Calculated properties

compound & symmetry & system & observed & functional & remark & result \\
\hline
Cs8Mg3Cd(SeO4)8·24H2O & P-1 & - & - & r2SCAN & - & volume 12.5 Å³ per atom \\
orthorhombic CFNSSn & Pnma & - & - & HSE06+D3 & - & net magnetic moment 0.00 μB per atom \\
Mg2CdTe3 & Cc & neutral Mg vacancy & - & r2SCAN & - & change of the net moment by a vacancy 0.00 μB \\
orthorhombic BaBi4Nb4O18Pb & Amm2 & - & - & r2SCAN & - & volume 13.9 Å³ per atom \\
trigonal O6Ti2W & P-31m & neutral V_{Ti}, Ti-rich regime & - & r2SCAN & - & formation energy 3.33 eV \\
kawazulite (Bi2SeTe2) & - & - & - & r²SCAN+rVV10 & - & net magnetic moment 0.00 μB per atom \\
Hf2Si & I4/mcm & (112) surface & - & r2SCAN & - & work function 3.53 eV \\
BaZn2Sb2 & Pnma & (101) surface & - & r²SCAN+rVV10 & - & surface energy 0.65 J/m² \\
monoclinic IrPr2Si2 & C2/m & - & - & r2SCAN & - & energy of the cheapest swap of two unlike atoms 1.58 eV \\
Ti2GaN & P63/mmc & - & - & r2SCAN & - & formation energy -1.33 eV per atom \\
scheelite-type YAsO4 & I41/a & ion: H, by: interstitial, directions: 3 & - & a learned potential (on structures that it relaxed and DFT didn't) & - & migration barrier for interstitial H in all three directions, by a learned potential 0.541 eV \\
(20-23)-oriented hexagonal DyInPt2 surface & P63/mmc & - & - & PBEsol & - & surface energy 1.42 J/m² \\
rhombohedral CrF3 & R-3c & - & - & r²SCAN+rVV10 & - & volume 11.3 Å³ per atom \\
triclinic BaGa2Se6Si & P1 & - & - & r2SCAN & - & volume 26.9 Å³ per atom \\
(111)-oriented pyrochlore In2Ir2O7 surface & - & - & - & r2SCAN & - & adsorption energy of whole H2O in r2SCAN -1.02 eV \\
1T-S2Zr & P-3m1 & - & - & r²SCAN+rVV10 & - & barrier to sliding 2.34 meV/Å²; barrier to sliding, at the harder gap if there are two 2.34 meV/Å² \\
κ-FeHf9W4 & - & - & - & r2SCAN & - & shear modulus 55 GPa; Young's modulus 147 GPa \\
CdNi2O4 & I41/amd & (110) surface & - & r²SCAN+U+rVV10 & may be polar & surface energy 1.35 J/m² \\
Be2Si2AsP3 & C2 & Fe on Si's site & - & r²SCAN, against HSE06's band edges & - & defect's donor level, below the conduction-band bottom 1.41 eV; defect's acceptor level, above the valence-band top 0.66 eV; defect's deepest level, from the nearer band edge 0.66 eV \\
Tl3InS2 & P3m1 & - & - & r²SCAN+rVV10 & - & density 7.73 g/cm³; energy above competing phases 88 meV/atom; cohesive energy 3.03 eV/atom; states at Fermi level 0.18 per eV per atom \\
Ce4Sn3O4 & Amm2 & - & - & r2SCAN & - & net magnetic moment 0.00 μB per atom \\
Sr3Al2O6 & R-3m & (01-12) surface & - & HSE06, as a correction to r²SCAN & the crystal distorts in a learned potential & ionisation energy by HSE06 at the most stable face 4.40 eV; electron affinity by HSE06 -0.53 eV \\
chalcopyrite CuGaSe2 & I-42d & - & volume = 21.76 Å³/atom (293 K, diffraction) & r2SCAN & - & volume 21.9 Å³ per atom \\
rhombohedral HgMoTe2 & R3m & - & - & r2SCAN & - & volume 29.2 Å³ per atom \\